compound & symmetry & system & theory & remark & result & lab value \\
\hline
Sc3YAl8 & P3m1 & - & r²SCAN+SOC & - & formation energy from the elements -0.54 eV/atom & - \\
Ti2NbAl3 & Cmmm & - & DFT (LDA) & - & calculated energy gap 0.00 eV & - \\
Ca2Ag2SeTeF2 & P4mm & - & r²SCAN+rVV10 & - & calculated energy gap 1.35 eV & - \\
Ti$_{3}$V$_{2}$WRh$_{3}$Ga$_{3}$ & Imm2 & - & DFT-r2SCAN & - & average distance between W and its 8 nearest neighbours 2.660 Å & - \\
PtMn & Pm-3m & on the lattice of NiMn & DFT-PBEsol & - & mean density of states in a window of roughly ±0.2 eV centred on E$_{F}$ 1.206 states/eV per atom; average Fermi velocity 3.998 10⁵ m/s; spin polarization near E$_{F}$ -28.19 %; largest on-site spin moment 3.173 μB & unstrained PtMn (tetragonal, P4/mmm): ordered moment 4.3 μB (for Mn, 290 K) \\
Mg$_{3}$ZnSTe$_{3}$ & R3m & fixed Cd$_{3}$ZnSTe$_{3}$ cell & MACE-MPA-0 (machine-learned potential) & without LO-TO splitting & top zone-centre optical mode 307 cm⁻¹ & - \\
Cd$_{2}$Hg$_{2}$ZnS$_{5}$ & R3m & - & DFT-PBEsol & - & formation energy from the elements -0.48 eV/atom & - \\
Sr$_{2}$NiCuSb$_{2}$ & P$\bar{6}$m2 & - & r²SCAN+rVV10 & - & formation energy from the elements -0.77 eV/atom & - \\
Mg$_{4}$HgSTe$_{4}$ & R3m & - & PET-OMAD-S (machine-learned potential) & - & Voigt–Reuss–Hill shear modulus 11.92 GPa; Hill Young's modulus E$_{H}$ 32.45 GPa; elastic constant C$_{11}$ 57.60 GPa; elastic constant C$_{12}$ 31.53 GPa; elastic constant C$_{13}$ 26.02 GPa; elastic constant C$_{33}$ 67.22 GPa & - \\
Cs$_{2}$BaSrAsSb & Pmm2 & - & DFT-HSE06 & - & calculated energy gap 1.52 eV & - \\
CoGaAl$_{2}$ & Cmcm & - & BEEF-vdW & - & mean density of states in a window of roughly ±0.2 eV centred on E$_{F}$ 0.398 states/eV per atom & - \\
Al$_{2}$Co$_{3}$RhNi$_{2}$ & Fmmm & - & PET-OMat-S (machine-learned potential) & - & bulk modulus B$_{0}$ 164 GPa & - \\
InPSSe$_{3}$ & P1 & - & r²SCAN-L & - & harmonic average of the effective mass of holes over crystal directions 0.784 mₑ & - \\
Rb$_{4}$TlF$_{5}$ & I4 & - & r²SCAN+D4 & without LO-TO splitting & top zone-centre optical mode 211 cm⁻¹ & - \\
NbRh & Cmmm & - & DFT-r2SCAN & - & average volume per atom 15.7 Å³/atom & NbRh (P4/mmm): volume 15.38 Å³/atom (diffraction) \\
SrPb$_{3}$S$_{4}$ & R$\bar{3}$m & +1% uniaxial deformation along [1$\bar{1}$00] & DFT-PBEsol & doubtful & static relative permittivity 64.0 & - \\
hcp Ru & - & +3% uniaxial deformation along [11$\bar{2}$0] & DFT-r2SCAN & without LO-TO splitting & top zone-centre optical mode 260 cm⁻¹ & - \\
YTi$_{2}$N$_{3}$ & I4/mmm & - & PET-MAD-S 1.6 (machine-learned potential) & - & elastic constant C$_{44}$ 136.0 GPa; isotropic Poisson ratio (VRH) 0.207; polycrystalline longitudinal elastic wave velocity v$_{l}$ 8.435 km s⁻¹; v$_{t}$ (polycrystal) 5.128 km s⁻¹; elastic-constant Debye temperature T$_{D}$ 751.5 K & - \\
Zr$_{2}$NbIr & Ama2 & - & PET-OMAD-S (machine-learned potential) & without LO-TO splitting & top zone-centre optical mode 249 cm⁻¹ & - \\
VMnAl$_{2}$ & F$\bar{4}$3m & uniaxial [110] strain of -3%, laterally clamped & DFT-HSE06 & - & softest optical mode frequency at q = 0 (negative if unstable) 187.7 cm⁻¹ & - \\
YScPt4Al2 & P-6m2 & - & DFT (LDA) & doubtful: it includes the strain energy of another functional's geometry & formation energy from the elements -1.17 eV/atom & - \\
MgZn$_{3}$O$_{4}$ & P$\bar{4}$m2 & +2% biaxial strain parallel to (001) & vdW-DF2 & - & total energy per atom referenced to zero strain 3.125 meV/atom; mean biaxial stress (tension positive) 2.011 GPa & - \\
Tl$_{2}$TaSI$_{5}$ & I4mm & - & DFT-PBEsol & - & formation energy from the elements -0.69 eV/atom & - \\
SrBaSSe & R3m & - & DFT-PBEsol & - & average volume per atom 30.7 Å³/atom & - \\
SnHgS$_{2}$ & R$\bar{3}$m & - & rSCAN & doubtful: it includes the strain energy of another functional's geometry & formation energy from the elements -0.36 eV/atom & - \\
BaAl2SnO6 & P-3m1 & - & r²SCAN+rVV10 & - & harmonic average of the effective mass of holes over crystal directions 2.913 mₑ & - \\
Mo$_{2}$SiGe$_{3}$ & Amm2 & - & DFT-HSE06 & - & elastic-constant Debye temperature T$_{D}$ 609.4 K & - \\
Mg$_{2}$Hg$_{4}$Te$_{5}$Se & Cm & - & PET-OMat-S (machine-learned potential) & - & average volume per atom 34.8 Å³/atom & - \\
YHfIr$_{2}$Al & I$\bar{4}$m2 & - & optB88-vdW & without LO-TO splitting & top zone-centre optical mode 323 cm⁻¹ & - \\
BeHg$_{4}$Se$_{5}$ & I$\bar{4}$ & -2% biaxial strain parallel to (001) & PET-OMAD-S (machine-learned potential) & - & total energy per atom referenced to zero strain 3.171 meV/atom; mean biaxial stress (tension positive) -1.006 GPa & - \\
SrPd & R-3m & on the lattice of SrCu & DFT-r2SCAN & without LO-TO splitting & top zone-centre optical mode 261 cm⁻¹ & - \\
CoTe$_{5}$ & P2/m & pressure: 2 GPa & BEEF-vdW & without LO-TO splitting & top zone-centre optical mode 212 cm⁻¹ & - \\